Q: What does DFT (PBEsol) give for tetragonal Sr₆CSCl₆ (space group P4/mmm, #123)?
A: The calculated E_gap is 0.0 eV.

Task: estimate the r2SCAN+D3(BJ) result for W3Se3S2Te (space group Cm).
Answer: calculated E_gap 0.9 eV

Q: What does GW (G₀W₀@HSE06) give for tetragonal lanthanum copper oxyselenide (LaCuOSe) (space group P4/nmm, #129)?
A: The calculated E_gap is 2.7 eV.
When it is measured, the band gap is 2.8 eV (powder, diffuse reflectance absorption edge).

Task: estimate the PBEsol+D3(BJ) result for triclinic C₂₀H₁₄F₄O₄ (space group P-1, #2).
Answer: calculated E_gap 2.4 eV

Task: estimate the DFT (PBEsol) result for orthorhombic Y₄CuAuZn₂ (space group Pmm2, #25) (at the lattice parameters of Y₄CdAuZn₂).
Answer: calculated E_gap 0.0 eV

Task: estimate the vdW-DF result for orthorhombic Ca₈Pd₆CuAg (space group Fmm2, #42).
Answer: calculated E_gap 0.0 eV

Q: What does optB88-vdW give for tetragonal Ru₄CoAu₄ (space group I4/mmm, #139)?
A: The calculated E_gap is 0.0 eV.

Task: estimate the PBEsol+SOC result for rhombohedral InAl₃Sb₂As₂ (space group R3m, #160) (-2.25% isotropic strain within the (0001) plane).
Answer: calculated E_gap 0.0 eV

Task: estimate the PBEsol+DMFT result for monoclinic HfVS₃Se (space group Pm, #6).
Answer: calculated E_gap 0.0 eV

Task: estimate the vdW-DF-cx result for tetragonal PtInPb (space group P4/nmm, #129) (at the lattice parameters of PtAlIn).
Answer: calculated E_gap 0.0 eV

Task: estimate the rSCAN result for tetragonal Zr₅Cu₂In (space group I4/mmm, #139).
Answer: calculated E_gap 0.0 eV

Task: estimate the HSE06 hybrid DFT result for trigonal Hg₃SSe₂ (space group P3m1, #156) ([0001] axis strained uniaxially by -1%).
Answer: calculated E_gap 0.0 eV

Q: What does M06-HF give for orthorhombic sodium hydrogen selenide (NaHSe) (space group Ama2, #40)?
A: The calculated E_gap is 8.2 eV.

Q: What does MS0 give for Mg6SnO8 (space group Fm-3m) (+1.5% biaxial strain in the (001) plane, other dimensions held)?
A: The calculated E_gap is 4.3 eV.

Q: What does OFR2 give for monoclinic Sb₂As₂Te₃ (space group Pm, #6) (at a pressure of 3 GPa)?
A: The calculated E_gap is 0.0 eV.

Q: What does HSEsol give for CaAl2ZrO6 (space group P4/mmm) (on the lattice of SrAl2ZrO6)?
A: The calculated E_gap is 3.0 eV.